First-principles data

[r²SCAN] Cs3P7 (Cm): density = 2.87 g/cm³, energy above competing phases = 41 meV/atom, cohesive energy = 3.09 eV/atom
[r²SCAN] Ga35CuN36 (P3m1): net magnetic moment = 0.0 μB per atom
[r²SCAN] Na6Sn2B4O16S (Fd-3): volume = 12 Å³ per atom
[r²SCAN] CrMnSrCsN4 (P21/m): net magnetic moment = 0.0 μB per atom
[r²SCAN] VTiN (I-4m2), (1 0 1) surface plane: surface energy = 2.4 J/m²
[PBE0] TaCrO4 (I41md): computed band gap = 4.8 eV [measured: TaCrO4 (alloy, P42/mnm): band gap 2.82 eV (UV-vis diffuse reflectance)]
[r²SCAN] VNb10TiB24 (P-6m2): shear modulus = 217 GPa, Young's modulus = 518 GPa
[r²SCAN] GaZrNbO6 (P321): density = 5.74 g/cm³, energy above competing phases = 46 meV/atom, cohesive energy = 6.47 eV/atom
[r²SCAN] AlLiP4 (P41): bulk modulus = 60 GPa
[r²SCAN] NaCa2LaFe2O9Te (P21): density = 4.63 g/cm³, energy above competing phases = 77 meV/atom, cohesive energy = 5.23 eV/atom
[r²SCAN] GaDyO3 (Ia-3) (remark: 4f moments left out): net magnetic moment = 0.0 μB per atom
[r²SCAN] Mo2B9P13 (R3m), (11-20) surface plane: work function = 4.9 eV
[an estimate of Ce³⁺'s light (r2SCAN+U ΔSCF and a learned potential's force constants)] GdLi2SiO3N (Cm): estimated Stokes shift of Ce³⁺ = 0.21 eV, estimated width of each of Ce³⁺'s two emission bands at 300 K = 193 meV
[a learned potential, on a structure that the potential relaxed and DFT didn't] Sn6V9CsSb4Te (P6/mmm): volume by a learned potential, on a structure that it relaxed and DFT didn't = 22.53 Å³ per atom, formation energy by a learned potential, on a structure that it relaxed and DFT didn't = -0.254 eV per atom, energy above rivals by a learned potential, on a structure that it relaxed and DFT didn't = 58 meV per atom
[r²SCAN] Pt6Ni26Ge30BSb (Pm), (0 1 1) surface plane, slab: large: adsorption energy of H2O by r2SCAN = -0.55 eV, adsorption energy of NH3 by r2SCAN = -1.31 eV, adsorption energy of H2O less that of NH3 by r2SCAN = 0.76 eV
[RPA, on RPBE's structures] Fe2CaAs2 (I4/mmm), (0 0 1) surface plane, sites: 1: adsorption energy of H in the RPA = 0.72 eV, adsorption energy of CO in the RPA = -0.20 eV, adsorption energy of H less that of CO in the RPA = 0.92 eV
[r²SCAN] AlLaI6 (P-1): volume = 49 Å³ per atom
[r2SCAN+rVV10] MnP-type ZrTe: volume = 24 Å³ per atom [measured: volume 24.20 Å³/atom (293 K, diffraction)]
[RPBE] CsNi4As2 (R-3m), (0001) surface (remark: on (0001), next to As and Cs): barrier to splitting gaseous H2 in RPBE = 1.09 eV, transition-state energy for splitting H2 in RPBE = 1.09 eV, energy of H2's fragments side by side in RPBE = 1.03 eV
[r²SCAN] VTi4C4N (I4/m): bulk modulus = 269 GPa
[r²SCAN] Ni3InSn4Sb (P-3m1): formation energy = -0.1 eV per atom
[r2SCAN+U] Fe2Cr3O12 (R-3): bulk modulus = 25 GPa
[rev-vdW-DF2] CsXe34I (P-6m2): density = 3.77 g/cm³, energy above competing phases = 59 meV/atom
[r²SCAN] UYO4 (Fddd): energy above competing phases = -30 meV/atom
[r2SCAN+U] ramsdellite-type TiO2: volume = 11 Å³ per atom [measured: volume 11.43 Å³/atom (diffraction)]
[DD-r2SCANH with spin-orbit coupling] ThZn2Rb2SeS4 (Cmcm): computed band gap = 2.8 eV
[r²SCAN] ZrTi3N4 (Cmmm), interstitial He: binding energy of one added He atom = -4.31 eV, volume that one added He atom takes up = 6.7 Å³, change of the cell's net moment with one He atom added = 0.00 μB
[r2SCAN+rVV10] TiLi2Cl6 (R-3), (0001) surface plane: semilocal ionisation energy = 8.18 eV, semilocal electron affinity = 5.77 eV
[G0W0 from r2SCAN (with r2SCAN's spin-orbit coupling added)] Bi6SeO12 (R-3): computed least direct gap by G0W0 with spin-orbit coupling = 3.37 eV, computed excess of the least direct gap over the band gap by G0W0 with spin-orbit coupling = 0.20 eV
[r²SCAN] Ga32As31 (P-43m), (110) surface: adsorption energy of whole H2 in r2SCAN = -0.05 eV
[r2SCAN+rVV10] VOs2Ge (Fm-3m), (2 2 1) surface plane: work function = 4.6 eV
[r²SCAN] KTiO(OH)3 (R3), (12-32) surface (remark: perhaps lowered by a distortion): surface energy = 0.4 J/m²